DD-r2SCANH+SOC run on InBiBa2S5 in Cmc2_1 finished: computed band gap = 2.48 eV; vs observed: band gap 1.55 eV
PBEsol run on Zn4S2SeTe in I-42m finished: reciprocal of the direction-averaged inverse hole effective mass = 0.263 m_e, G_Hill = 29.59 GPa, VRH-averaged elastic modulus E = 77.25 GPa, second-order elastic constant C11 = 91.36 GPa, second-order elastic constant C12 = 54.01 GPa
HSE06 run on Al3CuP2S2 in P-4m2 finished: computed band gap = 2.27 eV
r²SCAN run on MnCrCaP2 in I-4m2 (remark: doubtful: it relaxed to a cell whose proportions differ from the given one's by over 8%) finished: B0 = 67 GPa
mBEEF run on Sn4AsI2Br3 in C2/m (remark: doubtful: it includes the strain energy of another functional's geometry) finished: ΔEf = -0.52 eV/atom
r2SCAN+rVV10 run on AlNi4Ge3 in Im-3m finished: ΔEf = -0.16 eV/atom
rev-vdW-DF2 run on In3RhMg2 in R-3m finished: V/N = 21.4 A^3/atom
HSE06 run on Ir2LaB2N in I4/mmm, uniaxial strain ε = -0.8% along [001] (remark: without LO-TO splitting) finished: highest-frequency Γ mode without LO–TO splitting = 1120 cm^-1
HSE06 run on hexagonal CdSe, (10-10) plane strained biaxially by +2% finished: V/N = 29.6 A^3/atom; vs observed: unstrained CdSe (P63mc): volume 28.05 Å³/atom (diffraction)
PBEsol run on SnCd2SiAs4 in I-42m finished: second-order elastic constant C33 = 88.77 GPa, second-order elastic constant C44 = 33.61 GPa, νH = 0.319, longitudinal sound velocity vl (polycrystalline) = 4.138 km/s, polycrystalline shear wave velocity = 2.135 km/s, elastic Debye temperature θD = 241.0 K
PBEsol run on MgAuZn in Pm finished: lowest zone-center optical phonon frequency (negative if imaginary) = 56.54 cm^-1, total EPC strength λ = 0.409, average distance an electron travels between collisions at 300 K = 12.56 nm
HSE06 run on Tl2Cu6Se3S in Cm finished: computed band gap = 0.97 eV